Simulation summary

As1 B1 P1 Tl1 (#160), under biaxial strain of -1% in the (11-20) plane by PBEsol → volume 20 Å³/atom
IrMoO5 (Amm2), -1.6% biaxial strain in the (001) plane by r2SCAN → volume 13 Å³/atom
Mo1 S2 Se2 W1 (#187), uniaxial strain ∥ [1-100]: -2% by PBE+D3(BJ) → volume 18 Å³/atom
In1 S1 (#160) by PBE+D3(BJ) → volume 26 Å³/atom [measured: In1 S1 (Pnnm): volume = 23.29 Å³/atom (diffraction)]
Cu3PSe4 (Pmn21), -1% biaxial strain in the (100) plane by PET-OMAD-S (machine-learned potential) → volume 20 Å³/atom [measured: unstrained Cu3PSe4 (Pmn21): volume = 20.45 Å³/atom (diffraction)]
Mn1 S1 (#166) by PET-OMat-S (machine-learned potential) → volume 15 Å³/atom [measured: Mn1 S1 (F-43m): volume = 21.95 Å³/atom (diffraction)]
In1 Sn1 (#194), under biaxial strain of -1% in the (11-20) plane by PBE+D3(BJ) → volume 29 Å³/atom
BaPbHf2O6 (P4/mmm) by SevenNet-l3i5 (machine-learned potential) → volume 15 Å³/atom
Cu1 Li2 O2 (#15), uniaxial strain ∥ [100]: -1% by PBEsol → volume 10 Å³/atom [measured: unstrained Cu1 Li2 O2 (Immm): volume = 9.85 Å³/atom (diffraction)]
Mo1 N2 Nb1 (#164), under biaxial strain of +1% in the (0001) plane by AM05 → volume 10 Å³/atom
Au1 Zr2 (#139) by PBEsol → volume 20 Å³/atom [measured: volume = 20.52 Å³/atom (diffraction)]
AlPS2Te2 (C2), +3% biaxial strain in the (001) plane by PET-OMAD-S+D3(BJ) (machine-learned potential) → volume 27 Å³/atom
Al1 Cu1 Pt1 (#156) by PBE → volume 14 Å³/atom
Co1 Fe2 (#155) by PET-MAD-S 1.6 (machine-learned potential) → volume 10 Å³/atom
A15 V3Si by r2SCAN → volume 13 Å³/atom [measured: volume = 13.15 Å³/atom (diffraction)]
AgCu2Sn (Pmn21), -1% biaxial strain in the (001) plane by PET-OMAD-S (machine-learned potential) → volume 15 Å³/atom